Computed values

| crystal | symmetry | system | method | remark | result | measured |
|---|---|---|---|---|---|---|
| (1 0 0)-oriented GeSc₂Te₄ surface | No. 119 | film thickness 8.9 Å | PBE | - | CBM depth below vacuum 4.16 eV | - |
| spinel Na₂WO₄ | - | point defect Mo(W), 1 of 4 replaced | vdW-DF | - | theoretical maximum gap around the Fermi energy 4.389 eV; theoretical E_gap (HOMO-LUMO) 4.389 eV | - |
| (0 1 0)-oriented Al₄PAsSb₂ surface | No. 8 | film thickness 4.1 Å | PBEsol | - | CBM depth below vacuum 3.77 eV | - |
| bixbyite La₂O₃ | - | point defect Y(La) (site 2 of 2), 1 of 16 replaced | PBE | doubtful: it includes the strain energy of another functional's geometry | energy of substitution -0.21 eV | - |
| (0 1 0)-oriented orthorhombic BaI₂ surface | - | film thickness 8.2 Å | PBE | - | VBM depth below vacuum 6.65 eV | - |
| ZrTiSe₂Te₂ | No. 6 | - | PBE+D3(BJ) | - | mean interlayer spacing ⟨d⟩ 6.275 Å | - |
| Ni₅CuAl₆ | No. 65 | - | SevenNet-l3i5 (machine-learned potential) | - | cell volume per atom 12.2 Å³ per atom | - |
| Ni2AsBi | P-6m2 | (11-20) surface, 3.8 Å film | PBE+rVV10L | - | density of states within about 0.2 eV of the Fermi energy 0.585 states/eV per atom | - |
| MgCd2Ag3 | P-3m1 | - | PET-MAD-S 1.6 (machine-learned potential) | - | E_f -0.12 eV atom⁻¹ | - |
| ScIn3Te4 | I-42m | (100) surface, 12.4 Å film | PBEsol | - | theoretical band gap 0.39 eV | - |
| Cu₃Al₂ | - | (001)-cut slab, ~10 Å thick ({103} of the parent tetragonal lattice), outermost Al replaced by Co | PBEsol | doubtful | thickness t measured between outermost atomic centres 8.095 Å | - |
| (112̄0)-oriented ordered W₀.₅Mo₀.₅B₂ surface | No. 160 | film thickness 6.0 Å | PBEsol | - | surface energy σ 3.28 J m-2 | - |
| Bi₂InSbTe₆ | No. 6 | - | MACE-MPA-0+D3(BJ) (machine-learned potential) | - | G_VRH 15.10 GPa; Young's modulus E in the Hill approximation 39.55 GPa; polycrystalline Poisson's ratio ν (Hill average) 0.310 | - |
| (1 0 0)-oriented MgCdZnO₃ surface | No. 11 | film thickness 11.0 Å | SevenNet-l3i5+D3(BJ) (machine-learned potential) | - | surface energy σ 1.98 J m-2 | - |
| CrAsSe₄ | No. 10 | 2D form, 2 monolayers | LDA | - | density of states within about 0.2 eV of the Fermi energy 0.510 states/eV per atom; near-EF spin polarization 25.61 %; largest single-site spin moment (m_max) 2.212 μB | - |
| half-Heusler ScAuSn | F-43m | Mn substituting for Sc, 1 in 8 | HSEsol | doubtful: the moment doesn't fit the electron count, so bands are partly filled on this k-mesh | theoretical E_gap (HOMO-LUMO) 0.000 eV; total spin magnetic moment of the cell 4.75 μB; largest single-site spin moment (m_max) 4.498 μB | - |
| Cd₆TeSSe₄ | No. 8 | - | revPBE | - | CBM effective mass 0.08 m_0 | - |
| (112̄0)-oriented CuPt-ordered Ga₀.₅Al₀.₅As surface | - | film thickness 10.0 Å | r2SCAN | - | CBM depth below vacuum 4.35 eV | - |
| (0 1 0)-oriented TaW₂Mo surface | No. 35 | film thickness 11.3 Å | LDA | - | WF 4.99 eV | - |
| Sn₂Si₅Ge₇ | No. 44 | - | HSE06 | - | theoretical maximum gap around the Fermi energy 0.511 eV; theoretical E_gap (HOMO-LUMO) 0.511 eV | - |
| V₂NbC₃ | No. 164 | - | RPBE | - | density of states within about 0.4 eV of the Fermi energy 0.539 states/eV per atom | - |
| D019 MoCo₃ | - | - | MACE-MPA-0 (machine-learned potential) | - | cell volume per atom 11.6 Å³ per atom | volume 11.69 Å³/atom (diffraction) |
| MgTe | - | (101̄0)-cut slab, thickness of about 12 Å, with substitution of the outermost Te by Se | PBE+D3+SOC | - | CBM depth below vacuum 3.34 eV | - |
| CaBrCl | No. 10 | - | GW (G0W0 from PBE) | - | theoretical band gap 7.78 eV | - |
| (112̄0)-oriented CuPt-ordered GaP₀.₅As₀.₅ surface | - | film thickness 8.0 Å | WC | - | VBM depth below vacuum 5.17 eV | - |
| BAlAsSb | No. 8 | - | PET-OMat-S (machine-learned potential) | - | K0 70 GPa | - |
| HfSiO4 | I41/amd | - | PBEsol | - | unit-cell edge length a 6.561 Å; c-axis length 5.961 Å; ρ 7.003 g/cm^3; average nearest-neighbor distance ⟨dNN⟩ 1.710 Å; shortest interatomic contact 1.632 Å | a = 6.57, c = 5.96 Å (hafnon), density 7 g/cm³ (hafnon, zircon type) |
| TiTaSi2 | P-6m2 | - | PBEsol | - | min. optical phonon freq. at Γ (imag. as negative) 134.8 1/cm | - |
| GeBiSb₃Te₇ | No. 156 | - | r2SCAN | doubtful: it includes the strain energy of another functional's geometry | E_f -0.14 eV atom⁻¹ | - |
| (0 1 0)-oriented TiNbSiGe surface | No. 8 | film thickness 3.6 Å | WC | - | WF 4.03 eV | - |
| Ba4Zr2SnPbO12 | I4/mmm | - | r2SCAN | - | E_f -2.90 eV atom⁻¹ | - |
| WP | - | (100)-cut slab, approximately 9 Å thick | PW91 | - | WF 4.99 eV | - |